Band gap: theory against experiment

### CoB (Pnma)
| source | value | notes |
|---|---|---|
| PBE0 | 0.54 eV | calculated |
| optPBE-vdW | 0.00 eV | calculated |
| r2SCAN+D3 | 0.00 eV | calculated |
| DFT (LDA) | 0.00 eV | calculated |
| DFT-PBE | 0.00 eV | calculated |
| DFT-r2SCAN | 0.00 eV | calculated |
| DFT-HSE06 | 0.08 eV | calculated |
| LDA (VWN) | 0.00 eV | calculated |
| lab | 0 eV | a metal, no gap |

### Cu2MnGeSe4 (Pmn21)
| source | value | notes |
|---|---|---|
| DFT-r2SCAN | 0.58 eV | calculated |
| PBEsol+DMFT | 0.71 eV | calculated |
| DFT-HSE06 | 1.32 eV | calculated |
| DFT (LDA) | 0.00 eV | calculated |
| GAM | 0.32 eV | calculated |
| DFT-PBEsol | 0.00 eV | calculated |
| lab | 1.48 eV | - |

### ziesite (Cu2V2O7)
| source | value | notes |
|---|---|---|
| DFT-r2SCAN | 1.37 eV | calculated |
| DFT-HSE06 | 3.57 eV | calculated |
| r2SCAN+U | 2.12 eV | calculated |
| r2SCAN+U+rVV10 | 2.09 eV | calculated |
| lab | 2.22 eV | powder, diffuse reflectance |
| lab | 1.91 eV | optical gap, at 0.11 GPa, at room temperature, by optical absorption, on a single crystal |

### CuCo2O4 (Fd-3m)
| source | value | notes |
|---|---|---|
| DFT (LDA) | 0.00 eV | calculated |
| DFT-PBE | 0.00 eV | calculated |
| PBE+U | 0.00 eV | calculated |
| DFT-PBEsol | 0.00 eV | calculated |
| lab | 1.38 eV | optical gap, spinel, powder, direct transition, 32 nm crystallites, diffuse reflectance |